Simulation summary

## Ca1 O4 Se1 [I4_1/a, tetragonal], neutral oxygen-site vacancy (V_O), 24-site supercell, all Δμ = 0 relative to the elemental phases
GGA-PBEsol results
formation energy: 1.11 eV

## hcp Zn(10-10) slab, 9.1 Å thick layer
DFT-LDA results
density of states within about 0.4 eV of the Fermi level: 0.317 states/eV per atom

## B1 InN(001) slab, 9.3 Å thick layer
GGA-PBEsol results
mean distance to the nearest neighbour: 2.301 Å
distance between the film's outermost nuclei: 6.935 Å
shortest distance between two atoms: 2.298 Å

## C1 Ta1, slab model of the (11-20) surface, thickness ≈ 8 Å, Nb substituted for the outermost Ta
AM05 results
work function: 3.32 eV

## Mo1 O9 Re1 W1 [P3m1, trigonal]
GGA-PBEsol results
density of states within about 0.4 eV of the Fermi level: 0.138 states/eV per atom

## Al2 As2 Ga3 P3(11-20) slab [R3m, rhombohedral], 5.8 Å thick layer
GGA-PBE results
ionization energy: 5.43 eV

## Mo2 S5 Se3 W2 [P3m1, trigonal]
PBE+D3(BJ) results
computed widest gap near the Fermi level: 0.669 eV
computed gap between filled and empty levels: 0.669 eV

## Ta1 W2(001) slab [Fmmm, orthorhombic], 20.3 Å thick layer
GGA-PBEsol results
work function: 4.89 eV

## Mo1 S1 Se1 [Cm, monoclinic], isolated sheet, 5-layer stack
PBE+D3(BJ) results
remark: doubtful
electron affinity: 4.36 eV

## gamma-InSe [R3m], sheet, 1 layer
MS2 results
electron affinity: 4.22 eV
experimental value: InSe (layered, R3m): electron affinity 4.45 eV (few layers)

## S2 Se3 Te1 Zn6 [P3m1, trigonal], arsenic substituting for selenium (As_Se) (site 1 of 3), on 1 of 9 sublattice sites
DFT-LDA results
remark: doubtful
computed widest gap near the Fermi level: 0.477 eV

## rock-salt LiI(001) slab, 8.9 Å thick layer
LAK results
electron affinity: 1.17 eV
experimental value: LiI (Fm-3m): electron affinity 1.4 eV

## Al7 Cu1 [P2/m, monoclinic], neutral copper antisite on the aluminum site (Cu_Al) (site 5 of 5), copper-rich, 32 atoms/cell
DFT-LDA results
remark: doubtful: it includes the strain energy of another functional's geometry
formation energy: -0.20 eV

## In2 P1 Sb1(11-20) slab [P3m1, trigonal], 17.8 Å thick layer
r²SCAN results
ionization energy: 4.73 eV

## Al1 As3 Ga2(010) slab [Imm2, orthorhombic], 6.0 Å thick layer
r²SCAN+D4 results
remark: doubtful: it includes the strain energy of another functional's geometry
surface energy: 0.87 J/m²

## rock-salt HfC, zirconium substituting for hafnium (Zr_Hf), on 1 of 16 sublattice sites
GGA-PBEsol results
remark: doubtful: it includes the strain energy of another functional's geometry
substitution energy: 0.19 eV